Hf3Zr4Pb in #25; MACE-MPA-0 (machine-learned potential); formation energy -0.02 eV per atom
MgZnSe2 in P3m1; PBEsol; formation energy -0.92 eV per atom
Y2MnP3 in #194; PBE; formation energy -0.84 eV per atom
rhombohedral BaTiO3 in R3m; PBE; formation energy -3.10 eV per atom [measured: BaTiO3 (P4mm): formation enthalpy = -1660 kJ/mol, or -3.441 eV/atom (298 K, Barin's thermochemical tables)]
W6ZnSiSe6 in #174; PET-OMAD-S (machine-learned potential); formation energy -0.06 eV per atom
In2Ga2Al3P7 in #119; r²SCAN; formation energy -0.56 eV per atom
Sc2Ge2Te5 in #164; rVV10; formation energy -0.67 eV per atom
TaSiC2 in #160; r²SCAN (remark: doubtful: it includes the strain energy of another functional's geometry); formation energy -0.01 eV per atom
farringtonite (Mg3P2O8); PBE+D3(BJ); formation energy -2.57 eV per atom [measured: formation enthalpy = -3780.7 kJ/mol (farringtonite, 298 K)]
zirconium monosilicide in #65; LAK; formation energy -0.46 eV per atom [measured: ZrSi (FeB type, Pnma): formation enthalpy = -37 kcal/mol (298 K)]
LuYAl2O6 in #123; PBE; formation energy -3.14 eV per atom
PdSn4 in #68; PBE+rVV10L (remark: doubtful: it includes the strain energy of another functional's geometry); formation energy -0.28 eV per atom [measured: formation enthalpy = -135 kJ/mol]
InScN2 in #122; r²SCAN (remark: doubtful: it includes the strain energy of another functional's geometry); formation energy -0.99 eV per atom
Cd2SeTe in #115; r²SCAN; formation energy -0.64 eV per atom
ZnTaO3 in #221; vdW-DF; formation energy -2.26 eV per atom
Ni2PtPd in Pmmm; SevenNet-0 (machine-learned potential); formation energy -0.04 eV per atom